Calculated properties

1. SiEt3(OMe), 120 °C: B3LYP-D3(BJ) energies with OrbMol vibrations in transition-state theory log10 of the selectivity for oxide 4.93
2. BiVO4 (space group Pbcn), (001) surface: band alignment in G0W0 (on r2SCAN's bands) ionisation energy by G0W0 8.35 eV, electron affinity by G0W0 at the most stable face 4.42 eV
3. Ir3Zn (space group R-3m): r²SCAN density 19.00 g/cm³, energy above competing phases 54 meV/atom, cohesive energy 5.78 eV/atom, states at Fermi level 0.87 per eV per atom
4. Be₅Hf₂LaY(0001) (space group P3̄m1): r²SCAN surface energy 0.76 J/m2
5. Ba₂LaO₅Sc (space group Ima2): r²SCAN net magnetic moment 0.00 μB/atom
6. matlockite-type ClNdO, species: H2O: r²SCAN energy given off on taking up H2O 1.02 eV per molecule, mass that the first step takes up as H2O 9.2 %
7. GaSb doped to 10^19.35 cm⁻³ with zinc, grown at 690 °C in 10^−2 bar of hydrogen with the anion chemical potential a fraction 0.72 of the way from the anion-poor to the anion-rich limit, and subsequently annealed at 450 °C: VASP (PBEsol) log10 of the holes per cm³ 19.53, acceptor level 0.0105 eV, log10 of the compensating charge per cm³ 14.71, supersaturation -0.744 eV
8. LiS₄Ti₂ (space group P3̄m1): vdW-DF-cx barrier to sliding 3.97 meV/Å², barrier to sliding, at the harder gap if there are two 3.97 meV/Å²
9. N₇Si₄SrY (space group P6₃mc): DD-r2SCANH with spin-orbit coupling excess of the least direct gap over the band gap by DD-r2SCANH 0.16 eV
10. AlCuI₄ (space group I4̄): r²SCAN calculated band gap 3.06 eV
11. Ir₂KP₂(001) (space group I4/mmm), another cut: r2SCAN+rVV10 surface energy 0.71 J/m2
12. K4SiO4 (space group C2/c), start: r²SCAN: GW (G0W0 from r2SCAN) calculated band gap 5.86 eV
13. BiO₄P (space group I4₁/a): r²SCAN net magnetic moment 0.00 μB/atom
14. K2YInO4 (space group P2/m): HSE calculated least direct gap 4.29 eV
15. Sb-doped Ag (0.3% Sb, grain size d = 25 nm, Σ5(310) GBs): PBE segregation energy in McLean's isotherm solute left in the grains 0.100 at%
16. AlN: AlN with 1 O and 2 Si added, and 2 Al removed, in charge state −2, structure ea95c9: our DFT code (PBEsol) energy from the start 0.64 eV
17. F₆HfRb₂ (space group P3̄m1): HSE calculated band gap 9.54 eV
18. scheelite-type BaMoO₄ (space group I4₁/a): DD-r2SCANH with spin-orbit coupling calculated band gap 7.05 eV; vs observed: optical gap 4.43 eV (at an unstated temperature, by optical absorption, on a single crystal)
19. Si: silicon with 1 B added and 2 Si removed, structure cc52f0: r²SCAN energy from the start -3.52 eV
20. Cd₃GeO₅ (space group P4/nmm): r2SCAN+rVV10 volume 13.5 Å³/atom
21. Cu₉Se₆Tl₂ (space group P4/mmm), element: Cu, temperature: 600, vacancies: 0: PET-MAD, by classical dynamics activation energy of Cu's diffusion in the perfect crystal, in dynamics under a universal potential 0.25 eV
22. OsRe (space group Pmma): r²SCAN density 21.82 g/cm³, energy above competing phases -24 meV/atom, cohesive energy 7.93 eV/atom, states at Fermi level 0.65 per eV per atom
23. Ga₂Ni₄O₁₇Sr₆ (space group C2): PET-MAD corrected by r2SCAN+U, by classical dynamics activation energy of O's diffusion with 2% of its sites empty, in dynamics under a potential corrected by DFT 1.07 eV
24. Pd3Au/Pd(111) at +0.5% strain, 250 °C: RPBE harmonic vibrations M-CO stretch of atop CO 431 cm⁻¹, C-O stretch of atop CO 2061 cm⁻¹